DFT results

[r²SCAN] V2IrTe6 (space group C2/m), (010) surface, 5.9 Å film: magnetic moment = 0.01 μB per atom
[PET-OMat-S (machine-learned potential)] Mn4IrCoSi2 (space group P-4m2), Fe at the Ir position (Fe(Ir)), 1 of 4 replaced: ΔE_sub = 0.21 eV
[r²SCAN] Rh5Pd (space group P4/mmm), (110) surface, 7.6 Å film: E_vac − EF = 5.10 eV
[r²SCAN] La4SnAsS2 (space group P2/m), P at the As position (P(As)), 1 of 4 replaced: ΔE_sub = 0.05 eV
[HSE] Zr5TiGa2C2 (space group Amm2): calculated energy band gap = 0.00 eV
[HSE] SrO (space group P63/mmc), (10-11) facet, 6.0 Å thin film: calculated energy band gap = 2.89 eV; vs observed: bulk SrO (Fm-3m): band gap = 5.7 eV
[DFT-LDA] ZrTiN2 (space group I41/amd), (0 0 1) facet, 10.9 Å thin film: electronic density of states near the Fermi level (within about 0.2 eV) = 0.424 states/eV per atom
[DFT-LDA] La8Ge3AsTe4 (space group R-3m), Se at the Te position (Se(Te)) (site 2 of 2), 1 of 8 replaced: electronic density of states near the Fermi level (within about 0.4 eV) = 0.271 states/eV per atom
[r²SCAN] Fe2NiB (space group Pnma), (1 0 0) facet, 7.9 Å thin film: E_vac − EF = 4.19 eV
[r²SCAN] InAl2B2As5 (space group R3m), (11-20) facet, 7.6 Å thin film: ionization potential = 5.32 eV
[r²SCAN] Ga2PAs (space group P3m1): unit-cell parameter a = 3.918 Å, c = 12.92 Å
[GGA-PBEsol] Cu2Al4AsPSe4 (space group C222) (remark: doubtful: it relaxed to a cell whose proportions differ from the given one's by over 8%): aggregate compressional wave velocity VP = 5.278 km/s, transverse wave speed cT in a polycrystalline solid = 2.748 km/s, Debye temperature from elastic constants = 329.1 K
[rVV10] NiO2 (space group P63mc), sheet, 4 layers: ionization potential = 8.08 eV
[HSE] Zr2CrN3 (space group Immm), (0 0 1) facet, 9.3 Å thin film: magnetic moment = 0.53 μB per atom
[r²SCAN] 1T-VS2, Ta at the vanadium position (Ta(V)), 1 of 9 replaced: electronic density of states near the Fermi level (within about 0.4 eV) = 0.480 states/eV per atom, DOS spin polarization near EF = 77.11 %, total spin magnetic moment of the cell = 8.968 μ_B, max. atomic spin moment ms = 1.198 μ_B
[MS-B86bl] InPd4Sb3 (space group Imm2), (010) surface, 5.6 Å film (remark: doubtful): electronic density of states near the Fermi level (within about 0.2 eV) = 0.889 states/eV per atom
[r²SCAN] Ba6Sr8Ca (space group R-3): heat of formation = 0.05 eV/atom
[r²SCAN] Ta4W5Mo (space group P4/mmm), (110) surface, 4.5 Å film: surface energy = 3.18 J/m^2
[PET-OMAD-S (machine-learned potential)] Sc3Rh2Al (space group P4/mmm), (1 1 0) facet, 4.6 Å thin film: surface energy = 1.44 J/m^2
[r²SCAN+SOC] La2IrIn8 (space group Cmmm): electronic density of states near the Fermi level (within about 0.4 eV) = 0.387 states/eV per atom
[HSEsol] MnHgTe2 (space group R-3m), (11-20) surface, 3.8 Å film: magnetic moment = 1.25 μB per atom
[HSE] SrSn2Ge2 (space group P-3m1), (10-11) facet, 10.6 Å thin film: calculated energy band gap = 0.00 eV
[rev-vdW-DF2] LaPt4CuGa2 (space group R-3m) (remark: doubtful: it includes the strain energy of another functional's geometry): heat of formation = -0.67 eV/atom
[GGA-PBEsol] KMnCl3 (space group I4/mcm), O at the Cl position (O(Cl)) (2-fold site), 1 of 24 replaced: total spin magnetic moment of the cell = 1 μ_B, max. atomic spin moment ms = 4.298 μ_B